First-principles data

compound & space group & method & formation energy [eV per atom] & experiment \\
\hline
Hf4ZrTi & P-6m2 & r2SCAN & 0.02 & - \\
ScZr$_2$H$_5$ & P3m1, trigonal & r2SCAN & -0.59 & - \\
Gd$_3$B$_2$N$_4$ & Immm, orthorhombic & r2SCAN & -1.55 & - \\
osmium monoboride (OsB) & I4/mmm, tetragonal & r2SCAN & 0.48 & - \\
Rh$_2$BiSb & Pmn2$_1$, orthorhombic & r2SCAN & -0.35 & - \\
EuOs4Si4 & I4/mmm & r2SCAN & -0.48 & - \\
rhombohedral bismuth triselenide & - & rev-vdW-DF2 & -0.38 & formation enthalpy = -33.9 kcal/mol, or -0.294 eV/atom (298 K, vapour pressure) \\
TaOI$_2$ & C2/m, monoclinic & PBE & -1.32 & - \\
LiB$_3$ & R$\bar{3}$m, rhombohedral & r2SCAN & -0.23 & - \\
γ-aluminum oxide hydroxide & Cmc2$_1$, orthorhombic & r²SCAN+D4 & -2.53 & formation enthalpy = -994.2 kJ/mol (powder, 298 K, high-temperature oxide-melt drop solution calorimetry) \\
Na$_4$Cu$_2$Hg$_2$S$_5$ & Fmm2, orthorhombic & r2SCAN & -0.72 & - \\
Ba2B6O11 & Fdd2 & r2SCAN & -2.82 & - \\
PmCuSi & P6$_3$/mmc, hexagonal & r2SCAN & -0.70 & - \\
ThPd$_3$ & Pm$\bar{3}$m, cubic & PBE & -0.91 & ThPd3 (P63/mmc): formation enthalpy = -344 kJ/mol, or -0.892 eV per atom (give or take 0.033, by high-temperature direct synthesis calorimetry) \\
BaCuFeF$_7$ & Imma, orthorhombic & PBE & -2.49 & - \\
Ni$_3$As$_5$Te & Pmn2$_1$, orthorhombic & r2SCAN & -0.24 & - \\